Relaxed structures from a DFT study of interstitial Ta in HfO2 (P42/nmc)

They can include metastable forms and reference structures, such as a clean host or a free molecule. Learned potentials proposed many of the starting structures, and made any amorphous part.

A periodic cell (Hf20O40Ta, charge +3), relaxed in r2SCAN with forces of up to 0.16 eV/Å left:
61
Lattice="3.5764 7.1528 -5.2019 3.5764 7.1528 5.2019 7.1528 -3.5764 -5.2019" pbc="T T T"
O 9.79 2.718 -7.998
O 8.008 4.495 -7.555
Hf 9.844 4.471 -6.576
Hf 6.255 4.518 -6.454
O 6.243 2.656 -5.479
O 9.856 2.745 -5.474
O 6.252 6.564 -5.514
O 13.434 9.747 -5.463
O 9.874 6.194 -5.414
O 8.132 0.932 -5.006
O 4.616 4.469 -5.025
O 7.987 4.46 -5.029
O 11.481 8.111 -4.928
O 8.242 8.045 -4.735
Hf 8.036 2.695 -3.955
Hf 7.88 -0.72 -3.894
Hf 4.549 2.74 -3.912
Hf 4.31 6.113 -3.92
Hf 8.2 6.108 -3.893
Hf 11.578 6.371 -3.889
Ta 6.249 8.05 -3.905
Hf 11.597 9.846 -3.864
Hf 8.167 10.004 -3.939
O 6.259 6.06 -3.083
O 6.236 10.029 -3.054
O 9.775 2.562 -2.895
O 2.671 2.66 -2.926
O 6.298 2.827 -2.895
O 6.233 -1.01 -2.787
O 9.839 6.391 -2.784
O 9.83 9.803 -2.808
O 4.589 0.945 -2.361
O 7.932 0.888 -2.353
O 4.399 4.452 -2.4
O 8.145 4.497 -2.357
O 8.098 11.672 -2.404
O 4.744 8.017 -2.294
O 11.62 8.047 -2.34
O 7.747 8.057 -2.299
Hf 2.674 0.911 -1.753
Hf 6.264 4.479 -1.452
Hf 9.748 8.075 -1.379
Hf 6.233 11.65 -1.449
Hf 2.652 4.479 -1.261
Hf 6.252 0.909 -1.167
Hf 9.824 4.483 -1.161
Hf 6.237 8.07 -0.845
O 2.674 2.388 -0.293
O 6.218 2.796 -0.264
O 6.285 6.144 -0.258
O 9.788 6.352 -0.21
O 6.22 9.989 -0.248
O 4.306 4.501 0.174
O 8.164 4.434 0.273
O 7.985 8.066 0.323
O 4.537 8.069 0.357
O 0.677 0.914 0.478
Hf 4.372 6.234 1.288
Hf 8.072 6.184 1.297
O 6.252 6.313 2.268
O 4.335 8.015 2.863

A periodic cell (Hf20O40Ta, charge +1), relaxed in r2SCAN with forces of up to 0.27 eV/Å left:
61
Lattice="3.5764 7.1528 -5.2019 3.5764 7.1528 5.2019 7.1528 -3.5764 -5.2019" pbc="T T T"
O 9.767 2.709 -8.055
O 8.005 4.491 -7.542
Hf 9.84 4.431 -6.592
Hf 6.273 4.471 -6.436
O 6.214 2.635 -5.497
O 9.869 2.693 -5.493
O 13.395 9.748 -5.481
O 9.833 6.166 -5.441
O 6.253 6.313 -5.434
O 8.085 0.931 -4.97
O 4.495 4.41 -5.012
O 8 4.395 -4.98
O 8.162 8.021 -4.946
O 11.503 8.032 -4.921
Hf 7.909 -0.78 -3.9
Hf 4.491 2.651 -3.918
Hf 8.046 2.664 -3.894
Hf 4.329 6.108 -3.923
Hf 8.171 6.104 -3.902
Hf 11.639 6.266 -3.896
Ta 6.251 8.025 -3.914
Hf 11.614 9.821 -3.937
Hf 8.172 9.943 -3.929
O 2.682 2.602 -2.87
O 9.831 2.561 -2.898
O 6.26 2.784 -2.906
O 6.248 6.101 -2.899
O 9.882 9.76 -2.856
O 6.254 9.933 -2.875
O 6.21 -0.95 -2.815
O 9.871 6.275 -2.818
O 4.537 0.917 -2.382
O 4.39 4.45 -2.381
O 4.536 8.016 -2.396
O 7.965 8.027 -2.402
O 8.118 11.605 -2.387
O 7.975 0.884 -2.343
O 8.114 4.45 -2.348
O 11.649 7.979 -2.328
Hf 2.689 0.878 -1.496
Hf 6.236 4.474 -1.407
Hf 9.807 8.046 -1.39
Hf 6.28 11.587 -1.405
Hf 6.238 0.849 -1.214
Hf 2.656 4.431 -1.233
Hf 9.851 4.474 -1.22
Hf 6.249 8.042 -1.127
O 6.252 2.73 -0.283
O 6.292 6.187 -0.254
O 2.671 2.591 -0.217
O 9.822 6.312 -0.238
O 6.209 9.886 -0.24
O 4.433 4.497 0.195
O 7.983 8.034 0.247
O 0.754 0.877 0.269
O 8.136 4.451 0.269
O 4.524 8.032 0.255
Hf 8.027 6.221 1.29
Hf 4.445 6.259 1.278
O 6.255 6.309 2.322
O 4.409 7.997 2.831

A periodic cell (Hf20O40Ta, charge +5), relaxed in r2SCAN with forces of up to 0.28 eV/Å left:
61
Lattice="3.5764 7.1528 -5.2019 3.5764 7.1528 5.2019 7.1528 -3.5764 -5.2019" pbc="T T T"
O 9.783 2.675 -7.968
O 8 4.437 -7.571
Hf 9.883 4.436 -6.554
Hf 6.251 4.528 -6.463
O 6.131 6.47 -5.578
O 6.24 2.658 -5.454
O 9.806 2.691 -5.441
O 9.83 6.242 -5.401
O 13.499 9.77 -5.428
O 8.036 0.921 -5.055
O 4.491 4.347 -5.049
O 7.992 4.467 -5.033
O 11.554 8.135 -5.002
O 7.993 8.01 -4.711
O 4.381 8.019 -4.646
Hf 8.046 2.695 -4.021
Hf 11.655 6.376 -3.96
Hf 7.774 -0.688 -3.926
Hf 4.616 2.621 -3.88
Hf 4.222 5.935 -3.915
Hf 8.334 6.053 -3.86
Ta 6.199 7.973 -3.919
Hf 8.218 10.061 -3.936
Hf 11.595 9.81 -3.805
O 6.236 6.157 -3.179
O 6.247 9.772 -3.134
O 2.701 2.628 -2.968
O 6.189 -1.019 -2.786
O 9.722 2.594 -2.828
O 6.365 2.711 -2.829
O 9.937 6.3 -2.768
O 9.817 9.741 -2.797
O 8.011 0.739 -2.397
O 4.587 0.936 -2.35
O 4.448 4.426 -2.407
O 8.09 4.56 -2.377
O 11.634 8.023 -2.387
O 8.042 11.591 -2.423
O 7.812 7.9 -2.278
O 4.695 7.952 -2.252
Hf 2.682 0.879 -1.746
Hf 6.269 4.403 -1.365
Hf 9.778 8.041 -1.353
Hf 6.244 11.648 -1.355
Hf 6.312 0.88 -1.274
Hf 2.645 4.401 -1.269
Hf 9.803 4.433 -1.245
Hf 6.25 8.013 -0.889
O 2.587 2.434 -0.36
O 6.296 6.112 -0.273
O 6.136 9.912 -0.308
O 6.11 2.691 -0.242
O 9.814 6.244 -0.206
O 8.077 4.342 0.209
O 4.338 4.508 0.167
O 4.471 8.041 0.33
O 8.018 8.001 0.32
Hf 8.02 6.09 1.264
Hf 4.329 6.258 1.321
O 6.237 6.255 2.25
O 4.356 7.923 2.868

A periodic cell (Hf20O40Ta, charge +2, atomic moments summing to 0.8 μB), relaxed in r2SCAN with forces of up to 0.24 eV/Å left:
61
Lattice="3.5764 7.1528 -5.2019 3.5764 7.1528 5.2019 7.1528 -3.5764 -5.2019" pbc="T T T"
O 9.78 2.741 -8.032
O 7.996 4.503 -7.544
Hf 9.841 4.466 -6.592
Hf 6.262 4.507 -6.426
O 6.229 2.652 -5.481
O 9.857 2.741 -5.477
O 6.246 6.414 -5.473
O 13.415 9.764 -5.468
O 9.849 6.192 -5.428
O 8.116 0.946 -4.969
O 4.545 4.443 -5.009
O 7.976 4.445 -4.986
O 8.181 8.05 -4.86
O 11.488 8.087 -4.921
Hf 7.891 -0.739 -3.888
Hf 4.511 2.699 -3.905
Hf 8.036 2.699 -3.919
Hf 4.313 6.122 -3.924
Hf 8.184 6.125 -3.89
Hf 11.612 6.328 -3.901
Ta 6.247 8.057 -3.906
Hf 11.607 9.85 -3.893
Hf 8.17 9.994 -3.933
O 6.243 6.116 -2.967
O 2.67 2.623 -2.899
O 9.799 2.577 -2.888
O 6.274 2.813 -2.891
O 6.25 9.983 -2.943
O 6.207 -0.957 -2.807
O 9.863 6.339 -2.804
O 9.854 9.788 -2.837
O 4.551 0.953 -2.361
O 4.384 4.461 -2.387
O 8.11 11.658 -2.391
O 7.954 0.893 -2.341
O 8.121 4.492 -2.347
O 4.596 8.047 -2.342
O 7.894 8.049 -2.349
O 11.642 8.032 -2.33
Hf 2.677 0.908 -1.604
Hf 6.238 4.491 -1.428
Hf 9.787 8.075 -1.391
Hf 6.258 11.636 -1.423
Hf 6.243 0.896 -1.187
Hf 2.651 4.466 -1.225
Hf 9.831 4.497 -1.188
Hf 6.244 8.07 -1.004
O 2.677 2.553 -0.26
O 6.232 2.78 -0.269
O 6.297 6.186 -0.261
O 9.807 6.352 -0.223
O 6.208 9.946 -0.247
O 4.382 4.526 0.193
O 0.734 0.912 0.35
O 8.156 4.458 0.275
O 4.549 8.064 0.302
O 7.961 8.065 0.289
Hf 8.037 6.222 1.289
Hf 4.407 6.274 1.295
O 6.252 6.345 2.296
O 4.374 8.011 2.851

A periodic cell (Hf20O40Ta, charge +4, atomic moments summing to 0.8 μB), relaxed in r2SCAN:
61
Lattice="3.5764 7.1528 -5.2019 3.5764 7.1528 5.2019 7.1528 -3.5764 -5.2019" pbc="T T T"
O 9.785 2.704 -7.985
O 8.013 4.487 -7.563
Hf 9.847 4.472 -6.57
Hf 6.258 4.51 -6.463
O 6.243 2.659 -5.468
O 9.847 2.742 -5.461
O 6.254 6.562 -5.508
O 13.454 9.751 -5.454
O 9.846 6.215 -5.412
O 8.109 0.939 -5.018
O 4.598 4.45 -5.034
O 7.997 4.453 -5.039
O 11.494 8.122 -4.947
O 8.19 8.057 -4.696
Hf 8.037 2.697 -3.958
Hf 7.828 -0.687 -3.896
Hf 4.564 2.712 -3.91
Hf 4.273 6.059 -3.921
Hf 8.253 6.075 -3.896
Hf 11.603 6.386 -3.896
Ta 6.249 8.05 -3.902
Hf 11.6 9.849 -3.858
Hf 8.206 10.065 -3.938
O 6.265 6.112 -3.116
O 6.232 9.975 -3.089
O 9.764 2.575 -2.871
O 2.683 2.674 -2.924
O 6.308 2.815 -2.875
O 6.215 -1.001 -2.785
O 9.86 6.379 -2.78
O 9.839 9.82 -2.797
O 4.581 0.95 -2.36
O 7.937 0.862 -2.359
O 4.413 4.472 -2.407
O 8.138 4.522 -2.365
O 8.08 11.649 -2.409
O 4.742 8.013 -2.296
O 7.752 8.057 -2.297
O 11.618 8.053 -2.349
Hf 2.675 0.909 -1.742
Hf 6.263 4.487 -1.443
Hf 9.755 8.076 -1.375
Hf 6.233 11.64 -1.437
Hf 2.649 4.482 -1.265
Hf 6.246 0.915 -1.176
Hf 9.828 4.478 -1.174
Hf 6.24 8.067 -0.858
O 2.677 2.393 -0.288
O 6.195 2.794 -0.257
O 6.289 6.153 -0.255
O 9.812 6.333 -0.209
O 6.218 9.977 -0.244
O 4.324 4.525 0.164
O 8.155 4.424 0.253
O 8.002 8.049 0.324
O 4.511 8.081 0.346
O 0.733 0.905 0.508
Hf 8.047 6.166 1.296
Hf 4.356 6.261 1.295
O 6.239 6.297 2.271
O 4.344 8.012 2.857

A periodic cell (Hf48O96Ta, charge +3), relaxed in r2SCAN:
145
Lattice="0 -7.1528 10.4038 7.1528 -10.7293 0 7.1528 10.7293 0" pbc="T T T"
O 8.139 -6.212 0.219
O 4.404 -2.732 0.202
O 4.379 4.522 0.218
O 8.131 7.999 0.205
O 4.459 -6.283 0.271
O 8.057 -2.657 0.31
O 11.618 -2.658 0.31
O 7.991 0.898 0.292
O 11.683 0.892 0.293
O 8.067 4.449 0.27
O 7.855 -9.837 0.489
O 4.672 0.896 0.493
Hf 7.906 -7.885 1.299
Hf 4.481 -4.513 1.284
Hf 8.043 -4.429 1.295
Hf 11.628 -4.428 1.3
Hf 0.745 -1.061 1.296
Hf 4.622 -1.06 1.295
Hf 8.071 -0.883 1.326
Hf 11.596 -0.885 1.329
Ta 2.686 0.888 1.303
Hf 8.068 2.679 1.32
Hf 11.604 2.677 1.32
Hf 4.616 2.849 1.296
Hf 8.041 6.219 1.285
O 9.839 -7.866 2.134
O 2.684 -1.096 2.111
O 6.261 -4.485 2.312
O 9.835 -4.502 2.327
O 2.686 -4.43 2.284
O 9.836 2.674 2.324
O 6.26 6.249 2.31
O 6.228 -8.119 2.388
O 9.834 -0.898 2.36
O 6.295 -0.825 2.391
O 13.375 -0.83 2.392
O 6.291 2.625 2.39
O 8.339 -9.848 2.928
O 4.467 -6.264 2.862
O 8.008 -6.275 2.88
O 0.849 -2.678 2.856
O 4.52 -2.675 2.855
O 8.048 -2.688 2.89
O 11.621 -2.688 2.891
O 4.186 0.883 2.93
O 8.056 0.899 2.892
O 11.61 0.89 2.892
O 4.513 4.463 2.881
O 8.055 4.473 2.863
Hf 2.683 -2.733 3.836
Hf 6.251 -9.841 3.896
Hf 2.685 -6.281 3.905
Hf 6.235 -6.25 3.934
Hf 9.837 -6.192 3.852
Hf 6.268 -2.669 3.943
Hf 9.833 -2.656 3.903
Hf 13.404 -2.669 3.94
Hf 6.26 0.891 3.897
Hf 9.83 0.893 3.903
Hf 6.287 4.481 3.934
Hf 2.684 0.907 4.356
O 6.335 -11.604 4.941
O 6.297 -8.059 4.948
O 2.689 -4.474 4.859
O 6.239 -4.465 4.928
O 13.44 -4.464 4.93
O 9.836 -4.448 4.922
O 6.195 -0.87 4.941
O 6.23 2.675 4.949
O 9.843 2.658 4.902
O 9.84 -7.92 4.983
O 2.693 -0.993 4.976
O 9.84 -0.884 4.957
O 4.549 -9.85 5.437
O 7.984 0.884 5.44
O 4.486 -6.275 5.463
O 8.004 -6.215 5.496
O 11.671 -6.214 5.495
O 0.869 -2.698 5.461
O 4.513 -2.698 5.464
O 8.025 -2.656 5.478
O 11.653 -2.658 5.479
O 8.041 4.455 5.462
O 8.114 -9.822 5.586
O 4.417 0.908 5.582
Hf 8.036 -11.682 6.542
Hf 4.539 -8.083 6.468
Hf 8.043 -7.969 6.546
Hf 11.626 -7.968 6.546
Hf 0.825 -4.462 6.466
Hf 4.545 -4.465 6.467
Hf 8.065 -4.437 6.501
Hf 11.611 -4.438 6.503
Hf 4.478 -0.953 6.542
Hf 8.063 -0.876 6.508
Hf 11.608 -0.878 6.509
Hf 7.978 2.651 6.471
O 2.683 -7.991 7.433
O 2.684 -4.513 7.422
O 6.241 -11.634 7.537
O 9.838 -4.499 7.538
O 6.307 -4.405 7.531
O 13.369 -4.41 7.531
O 6.278 -0.903 7.535
O 9.837 -0.778 7.533
O 9.834 -11.719 7.563
O 6.284 -8.08 7.551
O 9.835 -8.042 7.569
O 6.233 2.642 7.551
O 4.47 -9.784 8.046
O 0.781 -6.246 8.035
O 4.586 -6.236 8.038
O 8.051 0.943 8.049
O 8.041 -13.435 8.062
O 8.065 -9.887 8.126
O 8.037 -6.277 8.108
O 11.637 -6.281 8.108
O 4.476 -2.705 8.063
O 8.094 -2.641 8.069
O 11.582 -2.643 8.068
O 4.452 0.84 8.126
Hf 2.684 -6.248 8.653
Hf 6.23 -13.396 9.056
Hf 2.684 -9.869 9.089
Hf 6.267 -9.855 9.068
Hf 9.834 -9.801 9.134
Hf 9.837 -6.266 9.098
Hf 6.29 -2.663 9.053
Hf 9.837 -2.716 9.136
Hf 2.683 -2.617 9.101
Hf 6.249 0.873 9.067
Hf 6.293 -6.261 9.183
Hf 13.38 -6.263 9.185
O 6.276 -15.147 10.14
O 6.265 -11.629 10.126
O 9.834 -11.584 10.123
O 6.25 -8.097 10.149
O 13.43 -8.1 10.149
O 2.689 -7.752 10.081
O 2.686 -4.766 10.094
O 9.84 -4.508 10.149
O 6.245 -4.414 10.14
O 6.263 -0.899 10.126
O 9.844 -0.922 10.086
O 9.835 -8.011 10.177

A periodic cell (Hf48O96Ta, charge +1), relaxed in r2SCAN with forces of up to 0.12 eV/Å left:
145
Lattice="0 -7.1528 10.4038 7.1528 -10.7293 0 7.1528 10.7293 0" pbc="T T T"
O 8.072 -6.208 0.239
O 4.441 -2.736 0.234
O 4.439 4.52 0.24
O 8.071 7.993 0.235
O 4.451 -6.27 0.283
O 8.063 -2.675 0.29
O 11.602 -2.675 0.29
O 0.766 0.893 0.294
O 4.588 0.894 0.288
O 8.02 0.892 0.286
O 11.647 0.892 0.287
O 8.062 4.459 0.284
Hf 7.912 -7.914 1.306
Hf 4.47 -4.505 1.302
Hf 8.045 -4.439 1.305
Hf 11.622 -4.44 1.304
Hf 0.758 -1.03 1.304
Hf 4.601 -1.029 1.302
Hf 8.078 -0.889 1.297
Hf 11.588 -0.89 1.298
Ta 2.679 0.89 1.298
Hf 8.075 2.675 1.297
Hf 11.591 2.675 1.297
Hf 4.6 2.814 1.307
Hf 8.044 6.225 1.302
O 9.833 -7.938 2.318
O 6.257 -4.476 2.307
O 9.833 -4.53 2.315
O 2.68 -4.414 2.307
O 2.68 -1.02 2.306
O 9.833 -0.911 2.335
O 9.833 2.692 2.326
O 6.257 6.253 2.306
O 6.192 -8.064 2.366
O 6.322 -0.88 2.362
O 13.344 -0.88 2.364
O 6.321 2.663 2.366
O 8.109 -9.838 2.84
O 4.404 0.887 2.836
O 8 -6.279 2.88
O 4.45 -6.224 2.878
O 0.845 -2.67 2.87
O 4.515 -2.669 2.869
O 8.061 -2.723 2.889
O 11.606 -2.724 2.89
O 8.066 0.892 2.892
O 11.601 0.892 2.892
O 4.514 4.452 2.881
O 8.063 4.504 2.88
Hf 6.255 -9.837 3.876
Hf 6.224 -6.26 3.925
Hf 9.833 -6.265 3.865
Hf 2.68 -6.249 3.92
Hf 2.68 -2.672 3.859
Hf 6.279 -2.677 3.927
Hf 9.833 -2.696 3.917
Hf 13.387 -2.677 3.928
Hf 6.258 0.892 3.876
Hf 9.834 0.894 3.92
Hf 6.29 4.47 3.926
Hf 2.681 0.907 4.089
O 6.275 -11.609 4.922
O 6.26 -8.06 4.933
O 2.681 -4.456 4.905
O 6.245 -4.47 4.927
O 9.833 -4.481 4.914
O 13.423 -4.47 4.928
O 6.241 -0.879 4.921
O 9.835 -0.904 4.931
O 6.255 2.669 4.932
O 9.835 2.683 4.923
O 9.834 -7.996 4.973
O 2.681 -0.93 4.963
O 4.476 -9.841 5.478
O 8.074 -9.828 5.49
O 4.474 -6.26 5.47
O 8.023 -6.249 5.489
O 11.645 -6.249 5.489
O 0.879 -2.683 5.473
O 4.485 -2.683 5.472
O 8.034 -2.682 5.487
O 11.634 -2.682 5.487
O 4.442 0.901 5.488
O 8.042 0.889 5.478
O 8.042 4.468 5.472
Hf 8.053 -11.638 6.508
Hf 4.491 -8.057 6.494
Hf 8.046 -8.024 6.519
Hf 11.624 -8.024 6.519
Hf 0.874 -4.461 6.49
Hf 4.49 -4.461 6.49
Hf 8.047 -4.473 6.508
Hf 11.622 -4.473 6.508
Hf 4.463 -0.909 6.507
Hf 8.056 -0.89 6.503
Hf 11.614 -0.89 6.504
Hf 8.026 2.672 6.495
O 6.254 -11.627 7.519
O 9.834 -11.634 7.537
O 6.264 -8.062 7.535
O 2.682 -8.018 7.515
O 9.835 -8.042 7.544
O 2.682 -4.495 7.511
O 6.269 -4.45 7.529
O 9.835 -4.488 7.52
O 13.401 -4.452 7.529
O 6.262 -0.897 7.518
O 9.835 -0.875 7.522
O 6.253 2.668 7.534
O 0.851 -6.255 8.043
O 4.514 -6.255 8.039
O 8.055 -13.422 8.073
O 4.459 -9.818 8.073
O 8.05 -9.849 8.087
O 8.034 -6.269 8.101
O 11.635 -6.269 8.1
O 4.46 -2.692 8.073
O 8.058 -2.673 8.084
O 11.611 -2.674 8.084
O 4.466 0.881 8.086
O 8.057 0.912 8.073
Hf 2.684 -6.258 8.914
Hf 6.256 -13.394 9.073
Hf 6.255 -9.855 9.073
Hf 2.681 -9.833 9.132
Hf 9.835 -9.834 9.104
Hf 6.242 -6.261 9.141
Hf 9.835 -6.267 9.088
Hf 13.427 -6.261 9.142
Hf 2.682 -2.681 9.135
Hf 6.26 -2.666 9.073
Hf 9.834 -2.688 9.109
Hf 6.262 0.874 9.074
O 6.257 -15.159 10.138
O 6.257 -11.625 10.111
O 9.833 -11.609 10.114
O 6.256 -8.09 10.139
O 13.41 -8.091 10.139
O 9.833 -8.034 10.14
O 9.834 -4.49 10.127
O 6.255 -4.431 10.138
O 6.255 -0.896 10.11
O 9.832 -0.91 10.105
O 2.678 -7.976 10.162
O 2.678 -4.542 10.167

A periodic cell (Hf48O96Ta, charge +2, atomic moments summing to 0.8 μB), relaxed in r2SCAN:
145
Lattice="0 -7.1528 10.4038 7.1528 -10.7293 0 7.1528 10.7293 0" pbc="T T T"
O 4.452 -6.28 0.245
O 8.097 -6.206 0.21
O 4.418 -2.739 0.203
O 7.998 0.891 0.25
O 11.67 0.89 0.249
O 8.065 4.448 0.245
O 4.418 4.522 0.209
O 8.097 7.99 0.201
O 8.056 -2.667 0.265
O 11.61 -2.668 0.265
O 0.749 0.891 0.339
O 4.609 0.894 0.335
Hf 7.904 -7.898 1.274
Hf 4.474 -4.519 1.267
Hf 8.041 -4.43 1.273
Hf 11.627 -4.431 1.272
Hf 0.749 -1.049 1.271
Hf 4.611 -1.047 1.272
Hf 8.078 -0.886 1.275
Hf 11.589 -0.888 1.274
Ta 2.68 0.889 1.268
Hf 8.077 2.671 1.272
Hf 11.593 2.671 1.27
Hf 4.612 2.831 1.273
Hf 8.041 6.211 1.265
O 9.836 -7.92 2.212
O 2.679 -1.036 2.201
O 6.2 -8.082 2.338
O 6.257 -4.482 2.28
O 9.835 -4.53 2.289
O 2.681 -4.41 2.269
O 6.315 -0.861 2.337
O 9.834 -0.915 2.312
O 13.352 -0.862 2.336
O 6.315 2.646 2.336
O 9.835 2.688 2.292
O 6.259 6.247 2.279
O 4.455 -6.235 2.842
O 0.845 -2.668 2.838
O 4.515 -2.668 2.838
O 8.061 4.493 2.842
O 8.174 -9.838 2.859
O 8.004 -6.282 2.853
O 8.055 -2.716 2.857
O 11.613 -2.717 2.857
O 4.342 0.888 2.857
O 8.066 0.891 2.855
O 11.603 0.891 2.855
O 4.515 4.449 2.852
Hf 6.26 -9.841 3.841
Hf 9.836 -6.222 3.827
Hf 2.678 -2.712 3.821
Hf 6.255 0.889 3.841
Hf 2.682 -6.271 3.882
Hf 6.229 -6.256 3.902
Hf 6.272 -2.675 3.906
Hf 9.834 -2.675 3.877
Hf 13.393 -2.675 3.907
Hf 9.834 0.89 3.885
Hf 6.289 4.474 3.903
Hf 2.682 0.905 4.17
O 6.305 -11.603 4.896
O 6.283 -8.067 4.906
O 9.839 -7.963 4.932
O 2.685 -4.471 4.856
O 6.239 -4.469 4.897
O 9.834 -4.462 4.887
O 13.433 -4.468 4.898
O 2.682 -0.959 4.927
O 6.211 -0.873 4.896
O 9.837 -0.901 4.91
O 6.239 2.663 4.904
O 9.833 2.67 4.879
O 4.494 -9.846 5.431
O 4.485 -6.274 5.439
O 0.877 -2.692 5.441
O 4.493 -2.692 5.441
O 8.024 0.882 5.43
O 8.035 4.458 5.44
O 8.115 -9.826 5.505
O 8.014 -6.234 5.457
O 11.658 -6.233 5.457
O 8.023 -2.668 5.451
O 11.648 -2.67 5.451
O 4.406 0.901 5.502
Hf 0.853 -4.467 6.45
Hf 4.512 -4.467 6.447
Hf 8.052 -11.657 6.492
Hf 4.511 -8.073 6.453
Hf 8.042 -8.001 6.496
Hf 11.627 -8.002 6.496
Hf 8.053 -4.456 6.472
Hf 11.619 -4.456 6.474
Hf 4.468 -0.928 6.491
Hf 8.062 -0.885 6.477
Hf 11.609 -0.885 6.476
Hf 8.008 2.656 6.45
O 2.683 -7.981 7.439
O 2.684 -4.529 7.436
O 9.837 -11.659 7.515
O 6.249 -11.631 7.495
O 6.272 -8.072 7.508
O 9.834 -8.038 7.517
O 9.835 -4.496 7.493
O 6.282 -4.432 7.497
O 13.389 -4.433 7.498
O 6.268 -0.9 7.495
O 9.836 -0.842 7.498
O 6.248 2.66 7.506
O 8.055 -13.433 8.041
O 4.458 -9.798 8.034
O 0.822 -6.247 8.018
O 4.546 -6.249 8.016
O 4.462 -2.705 8.042
O 8.07 -2.664 8.045
O 11.6 -2.666 8.046
O 8.059 0.931 8.033
O 8.054 -9.862 8.075
O 8.035 -6.272 8.065
O 11.635 -6.274 8.064
O 4.464 0.87 8.072
Hf 2.684 -6.255 8.774
Hf 6.247 -13.396 9.032
Hf 6.26 -9.857 9.04
Hf 9.835 -6.271 9.047
Hf 6.27 -2.667 9.032
Hf 6.258 0.871 9.038
Hf 2.682 -9.842 9.101
Hf 9.836 -9.83 9.082
Hf 6.273 -6.263 9.126
Hf 13.399 -6.264 9.125
Hf 2.681 -2.67 9.105
Hf 9.835 -2.699 9.086
O 6.269 -15.156 10.105
O 6.255 -11.628 10.088
O 9.834 -11.602 10.088
O 6.245 -8.094 10.11
O 13.422 -8.096 10.107
O 9.834 -8.026 10.12
O 2.681 -7.914 10.084
O 2.678 -4.603 10.089
O 9.835 -4.504 10.1
O 6.248 -4.427 10.104
O 6.26 -0.899 10.087
O 9.834 -0.918 10.07
